DFT results

According to r2SCAN, La2YFe4Rh2Si6 in I4/mmm, tetragonal has a total magnetic moment per atom of 0.00 μB/atom. According to r2SCAN+U, NiCr2ZrO6 in P21/c, monoclinic has a total magnetic moment per atom of 0.00 μB/atom. At the r2SCAN+rVV10 level, Mg4Si2O7(OH)2·H2O in Imm2 shows a total magnetic moment per atom of 0.00 μB/atom. According to r2SCAN, Gd2MoO5 in I4/m, tetragonal has a total magnetic moment per atom of 0.00 μB/atom. At the r2SCAN+U level, Fe2OF4 in P21/c, monoclinic shows a total magnetic moment per atom of 0.00 μB/atom. According to LAK, ZnSi3P2 in C2, monoclinic has a total magnetic moment per atom of 0.00 μB/atom. According to r2SCAN, zinc-blende BP in F-43m has a total magnetic moment per atom of 0.00 μB/atom. At the r2SCAN level, TaAsTe in Immm, orthorhombic shows a total magnetic moment per atom of 0.00 μB/atom. According to r2SCAN, Lu2RuO6 in C2/c, monoclinic has a total magnetic moment per atom of 0.00 μB/atom. According to r2SCAN+U, W2O5 in Cmcm, orthorhombic has a total magnetic moment per atom of 0.00 μB/atom. According to r2SCAN, GaMo3O6 in P1 (remark: the magnetic order is undecided) has a total magnetic moment per atom of 0.00 μB/atom. According to r2SCAN+U+rVV10, Sr3Co2O5(OH)2·2H2O in C2, monoclinic has a total magnetic moment per atom of 0.00 μB/atom. At the r2SCAN+U level, double perovskite Ca2MnWO6 shows a total magnetic moment per atom of 0.00 μB/atom. According to r2SCAN+rVV10, BiPtS3 in P21/m, monoclinic has a total magnetic moment per atom of 0.00 μB/atom. According to r2SCAN, HfV2Co in P3m1, trigonal has a total magnetic moment per atom of 0.00 μB/atom. At the r2SCAN+U level, Sr2Ti2AsF5 in P21, monoclinic (remark: the magnetic order is undecided) shows a total magnetic moment per atom of 0.06 μB/atom. At the r2SCAN+rVV10 level, NaV3O8 in P21/m shows a total magnetic moment per atom of 0.00 μB/atom. According to r2SCAN+U, Mn2SiO6 in Pbcn, orthorhombic has a total magnetic moment per atom of 0.00 μB/atom. At the r2SCAN level, Ca2Sc2O5 in Cmcm, orthorhombic shows a total magnetic moment per atom of 0.00 μB/atom. At the HSEsol level, LiCu3SiTe4 in P2221 shows a total magnetic moment per atom of 0.00 μB/atom. At the r2SCAN level, Ta6GeBi in P-1, triclinic shows a total magnetic moment per atom of 0.00 μB/atom. At the r2SCAN level, Na2GeS3 in Cmc21, orthorhombic shows a total magnetic moment per atom of 0.00 μB/atom. In the lab, FeSi (phase not stated) shows a saturation moment per atom of 0.1 μB (5 K, disordered alloy, per Fe atom, magnetisation measurements). According to r2SCAN, CsCl-type FeSi has a total magnetic moment per atom of 0.00 μB/atom. At the r2SCAN+U+rVV10 level, CoCl2 in I-42d shows a total magnetic moment per atom of 0.00 μB/atom. At the r2SCAN level, MnFeRu4SnSb in P4/mmm, tetragonal shows a total magnetic moment per atom of 1.02 μB/atom. According to r2SCAN+rVV10, Ge2WSe7 in P2, monoclinic has a total magnetic moment per atom of 0.00 μB/atom. At the r2SCAN+U+rVV10 level, CrVF7 in P-1, triclinic shows a total magnetic moment per atom of 0.00 μB/atom. At the r2SCAN level, Ca2CuFeO3S in P4/nmm, tetragonal shows a total magnetic moment per atom of 0.00 μB/atom. Measurements on Fe3O4 (cubic inverse spinel, Fd-3m) find a saturation moment per atom of 0.5814 μB. According to r2SCAN+U, Fe3O4 in Cc has a total magnetic moment per atom of 0.00 μB/atom. According to r2SCAN+rVV10, YZr2Te3 in Pmmn has a total magnetic moment per atom of 0.00 μB/atom. According to r2SCAN+rVV10, In2UO6 in Pbcn has a total magnetic moment per atom of 0.00 μB/atom. At the r2SCAN+rVV10 level, LaVS4 in P-1, triclinic (remark: the magnetic order is undecided) shows a total magnetic moment per atom of 0.22 μB/atom.